First-principles data

formula, space group, case, experimental value, functional, remark, result
perovskite KNiF3, Pm-3m, (001) in-plane biaxial strain of +1.5%, "unstrained KNiF3 (perovskite, Pm-3m): ordered moment = 1.9 μB (for Ni, neutron diffraction)", GGA-PBEsol, -, largest local spin magnetic moment μ_spin 1.511 Bohr magnetons; strain energy 2.553 meV/atom; mean biaxial stress (tension positive) 2.595 GPa
BaReF6, R-3, -, -, GGA-PBEsol, -, largest local spin magnetic moment μ_spin 2.347 Bohr magnetons
MgLa2MoO6, R-3, -, -, LDA+U, -, largest local spin magnetic moment μ_spin 1.400 Bohr magnetons
CdIrF6, R-3, using the HgIrF6 cell parameters, -, r2SCAN+D3(BJ), -, largest local spin magnetic moment μ_spin 0.603 Bohr magnetons
2H-CsNiF3, -, ferromagnetic, "CsNiF3 (P63/mmc): ordered moment = 2.26 μB (for Ni, neutron diffraction)", PBEsol+SOC, -, largest local spin magnetic moment μ_spin 1.626 Bohr magnetons; highest atom-resolved orbital moment m_L in absolute value 0.140 Bohr magnetons
LaCrCl2F4, I4/mmm, "(001) plane strained biaxially by +2%, remaining dimensions unchanged", -, GGA-PBEsol, -, largest local spin magnetic moment μ_spin 2.794 Bohr magnetons; E_MAE (easy axis > 0) 0.005 meV/atom; MAE per unit volume (positive for easy-axis anisotropy) 0.038 MJ/m³; local orbital moment on the most magnetic species -0.046 Bohr magnetons; strain energy 9.465 meV/atom; mean biaxial stress (tension positive) 3.552 GPa
SrMnSn, P4/nmm, at 2 GPa, -, GGA-PBEsol, -, largest local spin magnetic moment μ_spin 3.552 Bohr magnetons
UO2Br, Cmcm, under uniaxial strain of +2.4% in the [100] direction, -, LDA, -, largest local spin magnetic moment μ_spin 0.979 Bohr magnetons
Y6IrS12, R-3, -, -, HSE06, -, largest local spin magnetic moment μ_spin 1.041 Bohr magnetons
LiLa2RuO6, P2_1/c, -, "ordered moment = 2.2 μB (for Ru, give or take 0.2, by neutron diffraction)", EV93, -, largest local spin magnetic moment μ_spin 1.963 Bohr magnetons
Ba2PbMnO6, P-3m1, spins up-up-down, -, GGA-PBEsol, -, largest local spin magnetic moment μ_spin 2.682 Bohr magnetons
MnGeSe3, Cmcm, -, -, HSE06, -, largest local spin magnetic moment μ_spin 4.144 Bohr magnetons
BaCaRuBO6, F-43m, -, -, r²SCAN, not the ground state, largest local spin magnetic moment μ_spin 1.612 Bohr magnetons
NiRhF6, R-3, on the lattice of GeRhF6, -, HSE06, -, largest local spin magnetic moment μ_spin 1.786 Bohr magnetons
C8H5NiS5, P2_1, at 1.5 GPa, -, r2SCAN+D3(BJ), -, largest local spin magnetic moment μ_spin 0.451 Bohr magnetons
Ca2MnBr6, R-3, -, -, PBEsol+SOC, -, largest local spin magnetic moment μ_spin 4.410 Bohr magnetons; highest atom-resolved orbital moment m_L in absolute value 0.011 Bohr magnetons
PbCa2CuSi2O8, P-3m1, -, -, HSE06, -, largest local spin magnetic moment μ_spin 0.822 Bohr magnetons
NiAlCl6, C2/m, +1.5% biaxial strain in the (100) plane, -, HSEsol, -, largest local spin magnetic moment μ_spin 0.944 Bohr magnetons
CrRuP, Pnma, (001) in-plane biaxial strain of +0.8%, -, GGA-PBEsol, -, largest local spin magnetic moment μ_spin 2.401 Bohr magnetons; strain energy 1.749 meV/atom; mean biaxial stress (tension positive) 2.910 GPa
NiZrO3, R-3, using the NiTiO3 cell parameters, -, WC, -, largest local spin magnetic moment μ_spin 1.510 Bohr magnetons
AlVO3, C2/m, spins parallel, -, vdW-DF2, -, largest local spin magnetic moment μ_spin 1.809 Bohr magnetons
C4H14Br2CoN2O6, P2_1/c, using the C4H14Cl2CoN2O6 cell parameters, -, GGA-PBEsol, -, largest local spin magnetic moment μ_spin 2.500 Bohr magnetons
Fe2Mg2OTe3, P-4m2, spins up-up-down-down, -, GGA-PBEsol, -, largest local spin magnetic moment μ_spin 2.819 Bohr magnetons; ΔE vs. the FM-start solution -108.3 meV per Fe atom; DOS within ~0.4 eV of E_F 0.827 states/eV per atom
HfMnO4, P2_1/c, -, -, optB88-vdW, -, largest local spin magnetic moment μ_spin 2.613 Bohr magnetons